compound & symmetry & case & theory & remark & ω$_{max}$(Γ) [cm-1] & measured \\
\hline
ordered Ag$_2$Sb$_{0.25}$As$_{0.75}$ & Amm2 & - & MACE-MPA-0 (machine-learned potential) & without LO-TO splitting & 146 & - \\
L12 PdCu3 & Pm-3m & +1% biaxial strain in the (001) plane & PET-OMat-S (machine-learned potential) & without LO-TO splitting & 232 & - \\
Cd$_2$Te$_3$Zn & Imm2 & - & LDA & without LO-TO splitting & 185 & - \\
BN & Fmm2 & - & rev-vdW-DF2 & without LO-TO splitting & 1342 & BN (hexagonal, AA' stacking, P63/mmc): highest zone-centre phonon 1367 cm⁻¹ (infrared spectroscopy) \\
YSc2InN4 & I4/mmm & +2.25% uniaxial strain along [100] & PET-MAD-S 1.6 (machine-learned potential) & without LO-TO splitting & 548 & - \\
CdCu$_2$S$_4$Ti & I$\bar{4}$2m & - & PBEsol & without LO-TO splitting & 413 & - \\
CsLuTi2O6 & Amm2 & - & MACE-MPA-0 (machine-learned potential) & without LO-TO splitting & 733 & - \\
Ag$_4$HfNbSc$_2$ & Pmm2 & - & PET-OMat-S (machine-learned potential) & without LO-TO splitting & 202 & - \\
Ge2CO2 & I-4m2 & -0.8% biaxial strain in the (001) plane & PBE+D3(BJ) & without LO-TO splitting & 787 & - \\
CaMgSi & Pnma & - & PET-OMat-S+D3(BJ) (machine-learned potential) & without LO-TO splitting & 308 & - \\
BeCd$_2$SSe$_2$ & I$\bar{4}$m2 & - & SevenNet-l3i5 (machine-learned potential) & without LO-TO splitting & 477 & - \\
fluorite-type NiSi$_2$ & - & - & PBEsol & without LO-TO splitting & 330 & - \\
HfO$_9$Sr$_3$Zr$_2$ & P4/mmm & - & CHGNet 0.3.0 (machine-learned potential) & without LO-TO splitting & 784 & - \\
AlBN$_2$ & R3m & - & PBEsol & without LO-TO splitting & 1022 & - \\
InS & - & nanosheet, ε$_{yy}$ = +1.5%, other strain components zero, y in-plane and ⊥ shortest lattice vector & PET-OMAD-S (machine-learned potential) & without LO-TO splitting & 283 & - \\
O$_2$Ti-II & - & under uniaxial strain of +1.6% in the [001] direction & GFN1-xTB (tight binding) & without LO-TO splitting & 703 & unstrained O2Ti (rutile, P42/mnm): highest zone-centre phonon 826 cm⁻¹ (B2g, highest Raman-active mode) \\
CsCuLi$_2$S$_2$ & P$\bar{6}$m2 & - & PET-OMat-S (machine-learned potential) & without LO-TO splitting & 299 & - \\
ordered Mg$_{0.5}$Cd$_{0.5}$S$_{0.5}$Se$_{0.5}$ & R3m & under uniaxial strain of +2.4% in the [0001] direction & PET-OMat-S (machine-learned potential) & without LO-TO splitting & 311 & - \\
InSe & Pnnm & - & MACE-MPA-0 (machine-learned potential) & doubtful: it relaxed to a cell whose proportions differ from the given one's by over 8%; without LO-TO splitting & 209 & InSe (γ (3R), R3m): highest zone-centre phonon 225 cm⁻¹ (single crystal, A1 nonpolar mode, Raman scattering) \\
wurtzite GaP & P6$_3$mc & +1% biaxial strain parallel to (10$\bar{1}$0) & GFN1-xTB (tight binding) & without LO-TO splitting & 304 & unstrained GaP (zinc blende, F-43m): highest zone-centre phonon 367 cm⁻¹ (Raman spectroscopy) \\
CuAu-ordered In$_{0.5}$Ga$_{0.5}$Sb & - & - & PET-OMat-S (machine-learned potential) & without LO-TO splitting & 191 & - \\
IK & Pm$\bar{3}$m & - & PBE & without LO-TO splitting & 63 & IK (Fm-3m): highest zone-centre phonon 101 cm⁻¹ (film, far-infrared transmission) \\
ordered BaZr$_{0.5}$Ti$_{0.5}$O$_3$ & P4mm & under uniaxial strain of +2% in the [100] direction & rigid-ion Morse (force field) & doubtful; without LO-TO splitting & 883 & - \\
Ni2NBr & P-4m2 & - & LDA & without LO-TO splitting & 620 & - \\
BaAl2TiO6 & R32 & - & SevenNet-l3i5 (machine-learned potential) & without LO-TO splitting & 780 & - \\
dolomite-type Mg$_{0.5}$Cd$_{0.5}$CO$_3$ & R$\bar{3}$ & +5.4% [1$\bar{1}$00]/[0001] shear strain & PBE & without LO-TO splitting & 1404 & - \\
8H-SZn & - & -1.5% biaxial strain parallel to (0001) & PBEsol & without LO-TO splitting & 347 & unstrained SZn (F-43m): highest zone-centre phonon 276.9 cm⁻¹ (inelastic neutron scattering at room temperature) \\
Mg$_6$O$_7$Zn & C2/m & - & rigid-ion Morse (force field) & without LO-TO splitting & 688 & - \\
PtS$_2$ & - & nanosheet & rSCAN & without LO-TO splitting & 337 & - \\
gahnite (Al$_2$O$_4$Zn) & - & - & SevenNet-l3i5 (machine-learned potential) & without LO-TO splitting & 747 & highest zone-centre phonon 758 cm⁻¹ (single crystal, Raman) \\
ordered Ta$_{0.2}$Nb$_{0.8}$N & C2/m & - & PET-OMat-S (machine-learned potential) & without LO-TO splitting & 619 & - \\
ordered PbS$_{0.5}$Se$_{0.5}$ & Pmmn & - & PBEsol & without LO-TO splitting & 191 & - \\